Computed values

* GaAl2N3 in #71, +1.5% biaxial strain in the (010) plane, other dimensions held: G0W0+BSE refractive index at 589 nm with excitons 2.408; vs expt.: GaAl2N3 (alloy, P63mc): refractive index 2.211 (film, along c, prism coupling at 632.8 nm)
* Ni3In2Sn in R32: r²SCAN formation energy -0.11 eV per atom
* Ti6Al2As in #189, on the lattice of Ti6Ga2As: LDA calculated band gap 0.00 eV
* Zr3Ir2In3 in #189: MS2 density of states within about 0.2 eV of the Fermi level 0.342 states/eV per atom
* NbMoSi4 in P4/mmm: r2SCAN+SOC calculated band gap 0.00 eV
* Li2MoOF5 in #8: GGA-PBEsol lowest optical phonon at the zone centre (negative if imaginary) 162.7 cm⁻¹
* Mg4AsSe2Cl in #139: WC hole mass (harmonic mean over directions) 0.530 m_e
* YHfN2 in #166: PET-OMat-S (machine-learned potential) bulk modulus 202 GPa
* YWN3 in #40: HSE calculated smallest direct gap 2.729 eV
* VTe2 in #164: rVV10 density 6.366 g/cm³, mean distance to the nearest neighbour 2.743 Å, lattice constant a 3.751 Å, lattice constant c 6.552 Å, mean distance from the V site to its 6 nearest neighbours 2.743 Å; vs expt.: a = 3.689, c = 6.405 Å (CdI2 type)
* Sn2HfSiO8 in Cmmm, on the lattice of Sn2GeSiO8: HSE06+BSE refractive index at 589 nm with excitons 1.947
* SiS in Cmc21, +3% biaxial strain in the (010) plane, other dimensions held: r2SCAN+D3(BJ) lowest optical phonon at the zone centre (negative if imaginary) 46.02 cm⁻¹
* W2Re2S7Se in #156: r2SCAN+D3(BJ) volume 18.1 Å³ per atom
* SrMg2As2 in P-3m1: GGA-PBEsol (remark: without LO-TO splitting) highest zone-center phonon 266 cm⁻¹
* RuPSe in #14, at 6 GPa: HSE volume 15.5 Å³ per atom
* SnSTe in P63mc: r2SCAN+D3(BJ) lattice constant a 3.897 Å, lattice constant c 12.38 Å, density 5.678 g/cm³, mean distance to the nearest neighbour 2.734 Å, shortest distance from Te to its first shell of neighbours 2.883 Å, longest distance from Te to its first shell of neighbours 2.883 Å
* AgZnInS3 in #8: HSE mean distance from the In site to its 4 nearest neighbours 2.476 Å
* Ag2CrInO4 in #12: TM (remark: not the ground state) calculated band gap 0.58 eV
* MgCdMo2N4 in #164: PBEsol+DMFT largest lasting moment of a d shell in the paramagnet 0.000 μB, largest instantaneous moment of a d shell 1.659 μB
* YBiO2F2 in P-4m2: mBJ onset of strong absorption (10 per μm) 4.775 eV, reflectance at 589 nm 10.84 %, refractive index at 589 nm 1.982, extinction coefficient at 589 nm 0.000, refractive index at 193 nm 2.248, extinction coefficient at 193 nm 0.661
* ZrS2 in #166: PET-OMat-S+D3(BJ) (machine-learned potential) volume 22.3 Å³ per atom
* NaLiSe in #129: PET-OMAD-S (machine-learned potential) volume 19.7 Å³ per atom
* Sr2H2O2ClBr in #156: HSE calculated smallest direct gap 5.749 eV
* CuSiO3 in #51, +3% uniaxial strain along [010]: r2SCAN+D3(BJ) (remark: not the ground state) lattice constant b 2.914 Å, density 4.069 g/cm³, mean distance to the nearest neighbour 1.690 Å, shortest distance from Si to its first shell of neighbours 1.615 Å, longest distance from Si to its first shell of neighbours 1.678 Å, mean transverse strain -0.787 %; vs expt.: CuSiO3 (orthorhombic, CuGeO3 type, Pmma): a = 8.774, b = 2.833, c = 4.636 Å (powder, standard setting, X-ray diffraction, on the paper's own axes)
* VZn3 in #221: TM volume 13.3 Å³ per atom; vs expt.: volume 14.24 Å³/atom (diffraction)
* SrGa2O4 in Fd-3m: r²SCAN static dielectric constant 12.4; vs expt.: SrGa2O4 (P21/c): static permittivity 9.2 (ceramic, microwave frequency, sintered at 1275 C)
* TlSiP in R3m: MACE-MPA-0 (machine-learned potential) elastic constant C44 14.85 GPa, Poisson's ratio (Hill average) 0.353, longitudinal speed of sound in a polycrystal 3.854 km/s, transverse speed of sound in a polycrystal 1.836 km/s, elastic Debye temperature 210.1 K
* Ca2FeO3 in #164: r²SCAN volume 12.3 Å³ per atom
* GaAl3AsP3 in P3m1: r²SCAN volume 21.1 Å³ per atom
* Li2SrSe2 in #164: GGA-PBEsol elastic Debye temperature 310.4 K
* BeAg2GeS4 in I-4: DD-r2SCANH calculated smallest direct gap 2.973 eV
* TiTa2Si2C5 in P3m1: PET-MAD-S 1.6 (machine-learned potential) bulk modulus 199 GPa